Calculated properties

| Formula | Space group | Case | lab value | Functional | Remark | Result |
|---|---|---|---|---|---|---|
| Pd2SrGe2 | I4/mmm, tetragonal | - | a = 4.422, c = 10.131 Å (ThCr2Si2 type, polycrystal, powder X-ray diffraction) | r2SCAN meta-GGA | - | crystal density 7.422 g cm⁻³; average nearest-neighbour interatomic distance 2.696 angstrom; cell parameter a 4.398 angstrom; lattice parameter c 10.31 angstrom; mean bond length between the Sr site and its 16 nearest neighbours 3.387 angstrom |
| half-Heusler BiPdY | - | - | - | PET-OMAD-S (machine-learned potential) | - | modulus of rigidity (Hill average) 41.15 GPa; E_Hill 105.8 GPa; elastic constant C11 134.5 GPa; elastic constant C12 56.45 GPa; elastic constant C44 42.62 GPa; Poisson's ratio (Hill) 0.286 |
| InB3P4 | P-4m2, tetragonal | - | - | PET-OMAD-S (machine-learned potential) | - | bulk modulus 126 GPa |
| KLiTe | P4/nmm | - | - | PET-OMAD-S (machine-learned potential) | - | bulk modulus 20 GPa |
| Cd2ZnS3 | Imm2 | - | - | PET-OMAD-S (machine-learned potential) | - | mean atomic volume 22.7 Å³/atom |
| hcp Y | P6_3/mmc, hexagonal | - | - | r2SCAN meta-GGA | doubtful | avg. Fermi velocity v_F 2.819 10⁵ m/s |
| Al2Cu | P-3m1, trigonal | - | - | RPBE | doubtful | avg. Fermi velocity v_F 9.564 10⁵ m/s |
| rock-salt NaCl | Fm-3m | at 6 GPa | NaCl (Fm-3m): highest zone-centre phonon = 164 cm⁻¹ (film, far-infrared transmission) | DFT (PBEsol) | without LO-TO splitting | highest Γ-point phonon frequency 242 cm⁻¹ |
| InAl3Sb4 | R3m | - | - | B3LYP | - | theoretical energy band gap 1.82 eV |
| W2Al3 | I4/mmm | - | - | r2SCAN meta-GGA | - | bulk modulus 167 GPa |
| InGaN2 | P3m1 | - | - | DFT (PBEsol) | - | min. optical phonon freq. at Γ (imag. as negative) 104.4 cm⁻¹; lattice thermal conductivity at 300 K, averaged over x, y and z 79.58 W m-1 K-1; lattice thermal conductivity perpendicular to the c axis at 300 K 85.77 W m-1 K-1; phonon thermal conductivity along the c-axis at 300 K 67.21 W m-1 K-1; κ_l,avg (300 K, no isotope scattering) 83.21 W m-1 K-1 |
| VMoTiC2 | R3m, rhombohedral | - | - | DFT (PBE) | - | mean atomic volume 11.2 Å³/atom |
| Al4SbP3 | P-43m, cubic | - | - | PET-OMAD-S (machine-learned potential) | - | isotropic aggregate V_P 6.370 km s⁻¹; polycrystalline transverse sound velocity 3.506 km s⁻¹; θ_D^el 412.8 K |
| AlBN2 | P3m1, trigonal | - | - | GW (G0W0 from PBE) | - | theoretical smallest direct gap 6.628 eV |
| ZnO | - | +1.5% uniaxial strain along [0001] | unstrained ZnO (P63mc): Debye temperature = 416 K; unstrained ZnO (wurtzite, P63mc): transverse speed of sound = 2945 m/s | DFT (PBEsol) | - | polycrystalline transverse sound velocity 2.660 km s⁻¹; θ_D^el 391.8 K |
| B19 WIr | Pmma | - | - | DFT (PBEsol) | - | polycrystalline transverse sound velocity 3.112 km s⁻¹; θ_D^el 420.1 K |